Simulation summary

Nb8AsP7 (space group No. 35)
functional: GGA-PBEsol
Debye temperature (elastic): 539.8 K

NaLiZnSnSe4 (space group No. 7)
functional: LDA
remark: doubtful: it includes the strain energy of another functional's geometry
formation enthalpy: -0.72 eV/atom

Mg3SeS2 (space group Cmcm)
functional: GGA-PBEsol
low-frequency dielectric constant: 14.6

Bi3SbTe6 (space group No. 8)
functional: rVV10
mean atomic volume: 36.1 Å3/atom

ZnSiN2 (space group No. 122)
functional: LDA+U
⟨ε∞⟩: 4.989
static refractive index n(0) averaged over directions: 2.233
birefringence (ne − no): -0.021
measured: ZnSiN2 (Pna21): refractive index 2.18 (film, at 676.4 nm, in the basal plane, TM guided mode, assumed to be n_y)

VRuNi2 (space group P4/mmm)
functional: HISS
remark: without LO-TO splitting
highest-frequency Γ mode without LO–TO splitting: 286 1/cm

Sm6IrO12 (space group R-3)
functional: r²SCAN0
maximum atom-resolved spin moment: 4.877 Bohr magnetons

1T-TiSe2, [1-100] axis strained uniaxially by -1.2%
functional: vdW-DF3-opt1
density of states N(E) averaged over approximately EF ± 0.2 eV: 0.330 states/eV per atom
⟨vF⟩: 4.012 10⁵ m/s
strain-induced change in total energy: 1.079 meV per atom
uniaxial stress (+ tensile, − compressive): -1.264 GPa

Ta3MnRh4 (space group No. 139)
functional: HSE12s
minimum optical phonon frequency ω_min at the Γ point (imaginary modes negative): 31.65 1/cm

L12 Ni3Si, [110] axis strained uniaxially by +2%
functional: LDA
density of states N(E) averaged over approximately EF ± 0.2 eV: 0.530 states/eV per atom
⟨vF⟩: 1.561 10⁵ m/s
strain-induced change in total energy: 3.886 meV per atom
uniaxial stress (+ tensile, − compressive): 5.976 GPa

SiSn (space group No. 186)
functional: GFN1-xTB (tight binding)
mean atomic volume: 27.5 Å3/atom

VTi2S3Se3 (space group No. 156)
functional: rVV10+SOC
total magnetic moment per atom: 0.09 μB per atom

CdSe (space group Fm-3m), -2.4% biaxial strain in the (110) plane
functional: HSE06
strain-induced change in total energy: 10.31 meV per atom
⟨σ∥⟩ (tension positive): -3.064 GPa

CuO (space group No. 131)
functional: PET-OMAD-S (machine-learned potential)
remark: without LO-TO splitting
highest-frequency Γ mode without LO–TO splitting: 528 1/cm
measured: CuO (monoclinic tenorite, C2/c): highest zone-centre phonon 633.5 cm⁻¹ (powder, in situ Raman)

CsErS2 (space group No. 166), +1.2% (0001) biaxial strain
functional: PBEsol+SOC
total magnetic moment per atom: 0.72 μB per atom

beta-TiBr3 (space group No. 193), at 3 gigapascals
functional: r²SCAN+D3(BJ)
remark: doubtful: the k-mesh, or the interpolation on it, may be too coarse
total magnetic moment per atom: 0.04 μB per atom